First-principles data

In the lab, bulk Ge2SeS (alloy, Pnma) shows a band gap of 1.38 eV (polarised absorption and photoreflectance). GLLB-SC predicts that a sheet of Ge2SeS [Pmc21] (3 layers) has a calculated E<sub>gap</sub> of 1.67 eV.
HSE06@PBE predicts that a neutral vacancy on the oxygen sublattice (V<sub>O</sub>) (next to 1 Sn) in Ba<sub>3</sub>ZrSnO<sub>7</sub> [I4mm, No. 107] (24 atoms/cell) has a calculated maximum gap around the Fermi energy of 1.725 eV and a calculated E<sub>gap</sub> (HOMO-LUMO) of 1.725 eV.
PBEsol gives In<sub>2</sub>Ga<sub>4</sub>P<sub>3</sub>As<sub>3</sub> [Cm, No. 8] a mean interatomic distance between indium and its 4 nearest neighbouring atoms of 2.558 angstrom and a mean interatomic distance between gallium and its 4 nearest neighbouring atoms of 2.421 angstrom.
PBE predicts that MgZnSe2 [P3m1] has a calculated E<sub>gap</sub> of 1.70 eV.
PBE gives D022 titanium trialuminide [I4/mmm, No. 139] a near-Fermi-level density of states (DOS, window half-width ≈ 0.2 eV) of 0.440 states/eV per atom and a mean Fermi velocity ⟨v<sub>F</sub>⟩ of 4.575 10⁵ m/s.
As measured, HfSiO4 (amorphous) has a band gap of 6.0 eV. SCAN predicts that hafnium silicate [Cmmm, No. 65] has a calculated E<sub>gap</sub> of 2.32 eV.
PET-OMat-S (machine-learned potential) gives InGaS3 [R3c] an elastic tensor component C<sub>44</sub> of 8.02 GPa, a Poisson's ratio from the Hill-averaged bulk and shear moduli of 0.379, a polycrystalline P-wave velocity of 4.503 km s⁻¹, a polycrystalline transverse sound velocity of 1.991 km s⁻¹ and an elastic Debye temperature θ<sub>D</sub> of 243.2 K.
PBE gives β-tin Si [I41/amd] a near-Fermi-level density of states (DOS, window half-width ≈ 0.4 eV) of 0.389 states/eV per atom.
LDA gives a neutral vacancy on the zirconium sublattice (V<sub>Zr</sub>) in ordered Zr<sub>0.5</sub>Ti<sub>0.5</sub>H [P-4m2, No. 115] (32 atoms/cell) a near-Fermi-level density of states (DOS, window half-width ≈ 0.4 eV) of 0.684 states/eV per atom.
r2SCAN gives TiBi<sub>2</sub>AlO<sub>6</sub> [R-3, No. 148] an enthalpy of formation of -2.19 eV atom⁻¹.
PBEsol predicts that a 2D form of Ge<sub>3</sub>H (outermost H replaced by Br) has an IP of 5.42 eV.
PBE gives the (010) surface of orthorhombic BaI2 [Pnma] (5.4 Å film) an average distance from each atom to its closest neighbor of 3.486 angstrom, a film thickness (nucleus to nucleus) of 3.418 angstrom and a closest atom–atom distance of 3.486 angstrom.
PBEsol predicts that Sb substituting for Se (next to 2 Mo and 1 W) in a sheet of W2MoS4Se2 (1 in 6) has a calculated maximum gap around the Fermi energy of 1.537 eV and a calculated E<sub>gap</sub> (HOMO-LUMO) of 0.000 eV.
Experimentally, Cr (Im-3m) has a work function of 4.6 eV (average value). WC gives bcc chromium (1 1 1) (6.5 Å thick film) a work function Φ of 4.32 eV.
r2SCAN predicts that manganese molybdate (0 0 1) [P2/c, No. 13] (7.1 Å thick film) (remark: not the ground state) has a highest spin magnetic moment among all atomic sites of 3.155 Bohr magnetons.
SevenNet-0 (machine-learned potential) gives a neutral Rb vacancy in RbAuSe [Cmcm] (under +1.6% of biaxial strain in the (100) plane, 24-atom cell, from the pure elements) an E<sub>f</sub> of 1.80 eV.